Calculated properties

orthorhombic HfTiSi4 (space group Amm2), +2.4% shear strain between [010] and [100]; DFT-PBE; theoretical bandgap: 0.00 eV
cubic perovskite lanthanum aluminium oxide; MACE-MPA-0 (machine-learned potential); volume: 11.1 Å³ per atom [lab value: volume 11.11 Å³/atom (diffraction)]